Computed values

crystal & space group & system & expt. & theory & remark & computed minimum direct band gap [eV] \\
\hline
GaAl3N4 & Amm2 & - & GaAl3N4 (alloy, P63mc): band gap = 5.2 eV (film, doped, 295 K, photoluminescence) & DD-RSH-CAM & - & 5.290 \\
CuMgAs & P63mc & - & - & HSEsol & doubtful & 0.911 \\
Rb$_{2}$AuH$_{5}$ & I4mm, no. 107 & in the unit cell of Cs$_{2}$AuH$_{5}$ & - & DFT-PBEsol & - & 1.748 \\
Tl$_{2}$AlH$_{5}$ & P4/mmm, no. 123 & - & - & DFT (r2SCAN) & - & 1.543 \\
ZnAlAsS & R3m & -3.6% biaxial strain in the (0001) plane, other dimensions held & - & hybrid DFT (HSE06) & - & 2.386 \\
Ga6AlAs7 & I-4m2 & - & - & hybrid DFT (HSE06) & - & 1.522 \\
Na$_{2}$Pd$_{3}$O$_{4}$ & Immm, no. 71 & under uniaxial strain of +2% in the [001] direction, other dimensions fixed & - & r2SCAN+D3(BJ) & - & 0.589 \\
rutile GeO2 & P42/mnm & -2.25% biaxial strain in the (110) plane, other dimensions held & unstrained GeO2 (rutile, P42/mnm): band gap = 4.68 eV (10 K, optical absorption) & TPSSh & - & 3.730 \\
Ga$_{2}$SeS & P3m1, no. 156 & - & - & r2SCANh & - & 2.344 \\
NaAg$_{3}$ZrSe$_{4}$ & P$\bar{4}$3m, no. 215 & (111) biaxial strain, ε$_{∥}$ = +2%, ε$_{⊥}$ = 0 & - & hybrid DFT (HSE06) & - & 2.670 \\
LiLaTe2 & R-3m & - & - & hybrid DFT (HSE06) & - & 2.635 \\
RbLiTa2O6 & Pmm2 & - & - & DFT (r2SCAN) & - & 2.784 \\